| crystal | symmetry | functional | compression modulus [GPa] | experiment |
|---|---|---|---|---|
| Fe4GaAl3 | Pmmm | r2SCAN meta-GGA | 141 | - |
| moncheite (platinum ditelluride) | - | r2SCAN+rVV10 | 57 | - |
| Fe3C-type Pt3Si | - | r2SCAN meta-GGA | 221 | - |
| Sr2CeMnO6 | P2_1/c | r2SCAN+U | 152 | - |
| Hf2Rh | Fd-3m | r2SCAN meta-GGA | 152 | - |
| Mg2Al2Se4S | P-3m1 | r2SCAN meta-GGA | 29 | - |
| Sc6Te2Se | C2/m | r2SCAN meta-GGA | 74 | - |
| LiCa3OsO6 | R-3c | r2SCAN meta-GGA | 112 | - |
| Cs2(N3)Cl | P4/mbm | r2SCAN+rVV10 | 21 | - |
| LuFeB4 | Pbam | r2SCAN meta-GGA | 208 | - |
| RhSn3 | Cmce | r2SCAN meta-GGA | 88 | - |
| Ni9O10 | P-1 | r2SCAN meta-GGA | 196 | - |
| Mo2TeSe3 | P3m1 | r2SCAN+rVV10 | 48 | - |
| CoTa3S6 | P6_322 | r2SCAN meta-GGA | 91 | - |
| La4Ni3Rh | Pmm2 | r2SCAN meta-GGA | 61 | - |
| Ba3Ir4Ga4 | I-43m | r2SCAN meta-GGA | 96 | - |
| SrB2S4 | P2_1/c | r2SCAN meta-GGA | 51 | - |
| NiRh3Zn4 | P4/mmm | r2SCAN meta-GGA | 189 | - |
| LiSi2N3 | Cmc21 | r2SCAN+rVV10 | 171 | - |
| L12 Fe3Ga | - | r2SCAN meta-GGA | 175 | - |
| CuV6O15 | P1 | r2SCAN+U | 89 | - |
| CaMnFeGe2 | I-4m2 | r2SCAN meta-GGA | 76 | - |
| CuCdAlTe3 | I-42d | r2SCAN meta-GGA | 50 | - |
| AgMg2InTe4 | I-42m | r2SCAN meta-GGA | 39 | - |
| MnGaB | Cmmm | r2SCAN meta-GGA | 124 | - |
| Fe5SiB2 | I4/mcm | r2SCAN meta-GGA | 205 | - |
| Ba2NbO3N | Cmcm | r2SCAN meta-GGA | 113 | - |
| HfVO4 | P2/c | r2SCAN meta-GGA | 246 | - |
| Mg2Ge2SbP3 | C2 | r2SCAN meta-GGA | 62 | - |
| WC-type osmium monoboride | - | r2SCAN meta-GGA | 374 | bulk modulus 431 GPa (powder) |
| Ba4SrO5 | I4/m | r2SCAN meta-GGA | 78 | - |
| Li2CaSiSe4 | I-42m | r2SCAN+rVV10 | 41 | - |